DFT results

PW91 gives tetragonal CsTlGe2Cl6 (P4/mmm) (remark: doubtful: the result may have an error that comes from the set-up or the analysis) an effective mass of electrons of 0.14 m0.
PET-MAD-S 1.6 (machine-learned potential) gives α-cristobalite silica a volume of 14.4 Å^3/atom. Experimentally, it has a volume of 14.40 Å³/atom (338 K, diffraction).
PBE+D3(BJ) predicts that WSSe (Cm) (+3% uniaxial strain along [010]) has an a of 12.58 Å, a lattice constant b of 3.316 Å, a c lattice constant of 5.538 Å, a crystal density of 8.576 g cm⁻³, a mean nearest-neighbor separation of 2.446 Å and a minimum first-shell distance around S of 2.396 Å.
PBE0@PBE gives a sheet of Ge2SSe (-1.2% biaxial strain in its plane) an electron affinity χ of 2.82 eV.
LDA gives Al (Fm-3m) an average DOS within approximately ±0.2 eV of the Fermi level of 0.379 states/eV per atom, a mean Fermi speed of 14.96 10⁵ m/s, a Voigt–Reuss–Hill shear modulus of 35.19 GPa, an E_Hill of 92.74 GPa, an elastic constant C11 of 125.3 GPa and an elastic constant C12 of 64.55 GPa. Experimentally, it has a shear modulus of 25 GPa, a Young's modulus of 68.9 GPa (fcc), a C11 of 107 GPa (fcc, single crystal) and a C12 of 61.3 GPa (fcc).
LDA gives a free-standing 2D crystal of SnSe2 (tin diselenide) (cell parameters taken from SnS2) a theoretical band gap of 0.43 eV.
r2SCAN+D3(BJ) gives WMo3SeTe7 (Pm) (+2.4% biaxial strain in the (001) plane) a theoretical band gap of 0.00 eV.
LDA gives a free-standing 2D crystal of TaReS4 a mean nearest-neighbor separation of 2.384 Å, an out-of-plane distance between the outermost atoms of 3.176 Å, an a of 3.155 Å, a lattice constant b of 5.461 Å and a ⟨d⟩ from the Ta site to its 6 NNs of 2.427 Å.
PBE predicts that gamma-TiCu (+1% (100) biaxial strain) (remark: doubtful: it includes the strain energy of another functional's geometry) has a strain energy Es of -2.601 meV per atom.
AM05 gives MgTi2O5 (Cmc21) a theoretical band gap of 2.81 eV. Experiment gives MgTi2O5 (alloy, Cmcm) a band gap of 3.4 eV.
PBEsol predicts that Ni2In-type Mn2Sn has a volume of 15.2 Å^3/atom. Measurements on it find a volume of 15.23 Å³/atom (diffraction).
r2SCAN predicts that L10 iron platinum has a frequency of the lowest Γ-point optical mode (negative values denote imaginary frequencies) of 162.5 cm⁻¹.
PBE+D3(BJ) gives hexagonal ordered Ge0.5Si0.5C (P-6m2) (remark: without LO-TO splitting) a highest-frequency Γ mode without LO–TO splitting of 921 cm⁻¹.
r2SCAN gives trigonal LiAgGa2O4 (P3m1) a theoretical band gap of 0.00 eV.
r2SCAN+rVV10 predicts that monoclinic ordered Ta1.6Nb0.4B (C2/m) has a formation energy per atom of -0.41 eV per atom.
LDA gives orthorhombic Sn3SiGe2 (Imm2) (-1% (001) biaxial strain) a volume of 26.4 Å^3/atom.
PBE predicts that YIn2N3 (P-3m1) has an effective mass of electrons of 0.12 m0.
PBEsol gives monoclinic ZrVS4 (Pc) (FM spin arrangement) a volume of 17.5 Å^3/atom.
PET-OMat-S (machine-learned potential) predicts that tetragonal ordered In0.5Ga0.5P0.5As0.5 (P-4m2) (remark: without LO-TO splitting) has a highest-frequency Γ mode without LO–TO splitting of 328 cm⁻¹.
PBEsol gives trigonal In3Te2S (P-3m1) a volume of 26.7 Å^3/atom.
HSE06@PBE predicts that monoclinic ordered SnS1.5Se0.5 (Cm) (+2.4% (100) biaxial strain) has a theoretical band gap of 1.32 eV.
PBE predicts that 3R-MoS2 (R3m) (-1% biaxial strain in the (0001) plane) has a hole effective mass (harmonic mean over directions) of 0.736 m0. Experiment gives unstrained MoS2 (2H, P63/mmc) a hole mass of 0.8 m_e (in the basal plane, 20 K, ARPES).
PBE gives hexagonal Be2YN2Cl (P-6m2) a crystal density of 3.965 g cm⁻³, a mean nearest-neighbor separation of 2.013 Å, an a of 3.125 Å, a c lattice constant of 8.435 Å and a ⟨d⟩ from the Y site to its 6 NNs of 2.376 Å.
PBEsol predicts that alpha-lithium gallate (R-3m) (uniaxially strained by +2.4% along [11-20]) has a volume of 9.0 Å^3/atom. Experiment gives unstrained LiGaO2 (Pna21) a volume of 10.75 Å³/atom (diffraction).
LDA gives Ge3Si3N8 (Imm2) (+3% biaxial strain in the (001) plane) a frequency of the lowest Γ-point optical mode (negative values denote imaginary frequencies) of 165.2 cm⁻¹, an average ε∞ of 6.128 and a directionally averaged long-wavelength refractive index of 2.475.
PBE gives trigonal ordered Mg0.25Cd0.25Zn0.5O (P3m1) (uniaxially strained by -1% along [11-20]) a hole effective mass (harmonic mean over directions) of 0.662 m0, a strain energy Es of 0.453 meV per atom and a uniaxial normal stress (compression negative) of -1.003 GPa.
PBE gives monoclinic VPt3Te8 (P2/m) a magnetic moment of 0.17 μB per atom.
MACE-MPA-0 (machine-learned potential) gives rhombohedral ordered Mg0.25Cd0.75S0.25Se0.75 (R3m) (strained +5.4% in shear between [1-100] and [11-20]) a strain energy Es of 4.403 meV per atom and a τ of 0.921 GPa.
HSE06@PBE predicts that monoclinic Ge3C5 (Cm) (remark: doubtful: the step to a band edge, which was taken from another method's bands, may not hold here) has a theoretical minimum direct band gap of 0.909 eV.
LDA predicts that sphalerite zinc selenide has a volume of 21.5 Å^3/atom. When ZnSe (F-43m) is measured, the volume is 22.76 Å³/atom (diffraction).
revPBE+D3(BJ) gives BaSr3Si4N8 (Cm) (+3% biaxial strain in the (001) plane) a theoretical band gap of 2.68 eV.
vdW-DF gives orthorhombic InB7N8 (Imm2) an average DOS within approximately ±0.4 eV of the Fermi level of 0.040 states/eV per atom.